Computed values

r²SCAN predicts that a (1 0 0) slab of Zr3TeO8 (space group P21/c, #14) has a specific surface energy of 0.09 J/m2. r²SCAN gives FeSi6P4 (space group P1, #1) a formation enthalpy of -0.10 eV atom⁻¹. HSE06 predicts that MnSrSi (space group P4/nmm, #129) has a calculated Eg^dir of 0.17 eV. r²SCAN predicts that GdO(OH) (space group P21/m) has a net magnetic moment μ of 0.00 μ_B/atom. r²SCAN predicts that AlIr4Fe5 (space group Cmmm, #65) has an atomic volume of 13.2 A^3/atom. r²SCAN predicts that a (2 0 1) slab of W2Cs3Si2N8 (space group P-4m2, #115) has a specific surface energy of 0.99 J/m2. HSE06 predicts that ReW7CuBa15O40 (space group Cm, #8) has a calculated density of 7.19 g cm⁻³. PBEsol ΔSCF, scaled to measurement gives CaGdLuO4 (space group Pnma) an estimated E_abs (Ce³⁺, lowest 4f→5d) of 2.36 eV. r²SCAN gives Ti5O2 (space group C2/c, #15) a B0 of 177 GPa. PBEsol, at the ground state's structure gives KGd3S4F2 (space group P-3m1) an estimated energy separation from the Ce³⁺ 5d state to the conduction band minimum of 0.30 eV. r²SCAN predicts that K2NiSnSe4 (space group I4/mcm) has an atomic volume of 27.4 A^3/atom. r2SCAN+rVV10 gives Bi3Ca3Ba2 (space group P63/mcm, #193) a formation enthalpy of -1.02 eV atom⁻¹. r2SCANh predicts that InLi6N3 (space group P-1, #2) has a net magnetic moment μ of 0.00 μ_B/atom. r²SCAN gives Al2MgSiC3 (space group Pmn21, #31) a net magnetic moment μ of 0.00 μ_B/atom. r2SCAN+rVV10 gives a (1 0 0) slab of SiSe (space group C2/m, #12) an ionization energy of 5.45 eV. r²SCAN gives a (0 0 1) slab of SnZr4B2N2 (space group Pmmn, #59) an E_vac − EF of 4.93 eV. HSE06 gives GdTiO3 (space group Pnma) a calculated bandgap of 2.06 eV. the study of adsorption in HSE06+D4 (starting from r2SCAN's structures) predicts that a (0 0 1) slab of TaTiAgO5 (space group C2/m, #12) (slab: large) has an E_ads of CO (HSE06+D4) of -0.36 eV. r2SCAN+rVV10 gives SnHfN2 (space group R3m, #160) a formation enthalpy of -0.84 eV atom⁻¹. r²SCAN predicts that Th8C7O (space group Fm-3m, #225) has an atomic volume of 19.0 A^3/atom. HSE06 gives AlGaS2 (space group C2/c, #15) a calculated bandgap of 2.28 eV. r²SCAN predicts that Pt9MnNa2Si5 (space group C2, #5) has a calculated density of 10.88 g cm⁻³, an energy relative to the most stable decomposition products of 71 meV per atom, a crystal binding energy relative to isolated atoms of 5.36 eV atom⁻¹ and a DOS at EF of 0.21 per eV per atom. a fit to the RPA's screening (on r2SCAN's bands) predicts that Sb2TeS2 (space group R3m) has a screening wave vector of 1.21 Å⁻¹. r²SCAN gives hexagonal Laves phase Ru2Y an atomic volume of 17.6 A^3/atom.